Simulation summary

- NaNbO3 in No. 160: rSCAN (remark: doubtful) reciprocal of the direction-averaged inverse hole effective mass 1.645 m_e
- W2S3Se, 2D sheet, uniaxially strained in-plane by +0.5%, normal to a shortest lattice vector: GFN1-xTB (tight binding) calculated smallest direct gap 2.105 eV
- Mg4SnSiO8 in No. 12: rigid-ion Morse (force field) (remark: without LO-TO splitting) highest phonon wavenumber at q = 0 (without LO–TO splitting) 824 cm⁻¹
- Si2SnGe in P31m: PBE0 (remark: doubtful: the step to a band edge, which was taken from another method's bands, may not hold here) calculated band gap 1.47 eV
- Al2PAs in No. 156: HSEsol calculated smallest direct gap 2.889 eV
- HfZr2Se6 in P-3m1: MACE-MPA-0 (machine-learned potential) (remark: doubtful: it relaxed to a cell whose proportions differ from the given one's by over 8%) mean atomic volume 23.6 Å^3/atom
- α-Hf: MACE-MPA-0 (machine-learned potential) lowest zone-center optical phonon frequency (negative if imaginary) 58.39 cm⁻¹
- BaSnNb2O6 in No. 123, (001) biaxial strain, ε = -1%: GGA-PBEsol out-of-plane strain ε_⊥ for the (001) orientation 0.606 %
- pyrochlore Lu2Zr2O7 in No. 227: GGA-PBE formation energy -3.48 eV/atom
- BaMnSn2 in No. 139: BLYP electronic density of states near the Fermi level (within about 0.2 eV) 0.857 states/eV per atom, largest on-site spin moment 3.483 μB
- MnFeCo in I4mm, -1% uniaxial strain along [100]: GGA-PBEsol net spin moment 2.11 μ_B/atom
- SnPtS2Se2, 2D sheet: HSEsol calculated smallest direct gap 2.080 eV
- RuIr2NbO8 in Imm2, +3% shear strain between [100] and [010]: SevenNet-l3i5 (machine-learned potential) strain energy 0.621 meV/atom, shear stress τ 0.613 GPa
- Ru2Ni2GeSi3 in Pm: PET-OMat-S (machine-learned potential) lowest zone-center optical phonon frequency (negative if imaginary) 117.2 cm⁻¹
- In in No. 194: r²SCAN mean atomic volume 26.0 Å^3/atom; vs experiment: In (I4/mmm): volume 26.02 Å³/atom (diffraction)
- CdHgSSe in P3m1, +1.5% uniaxial strain along [11-20]: GGA-PBE mean atomic volume 28.5 Å^3/atom
- HfMoO5 in No. 8, Cm-type order, 71% pairs of dissimilar atoms: r²SCAN mean atomic volume 14.3 Å^3/atom
- Pb3TeO6 in No. 63: LAK effective mass of electrons 0.60 m_e
- CsKGe2Br6 in No. 6, uniaxial [100] strain of -3%, laterally clamped: GGA-PBEsol effective mass of electrons 0.50 m_e
- CdZn3Te4 in No. 160: MACE-MPA-0 (machine-learned potential) mean atomic volume 31.5 Å^3/atom
- VNb2CN2 in P3m1: PET-MAD-S 1.6 (machine-learned potential) elastic stiffness constant C44 164.3 GPa, ν (Hill average) 0.207, polycrystalline longitudinal sound velocity 8.419 km/s, shear sound speed (polycrystalline) 5.119 km/s, θ_D^el 772.3 K
- Ti4MoN5 in R-3m, +3% uniaxial strain along [0001], other dimensions held: PET-OMAD-S (machine-learned potential) strain energy 10.20 meV/atom, applied uniaxial stress (σ > 0 for tension) 11.52 GPa
- PtSn2Nb2S10 in Cm: PET-OMAD-S+D3(BJ) (machine-learned potential) mean atomic volume 19.3 Å^3/atom
- Zr2Pt2SSe7 in P3m1, on the lattice of Ti2Pt2SSe7: PBE+D3(BJ) mean NN distance 2.554 Å, average distance from the Zr site to its 6 nearest neighbors 2.633 Å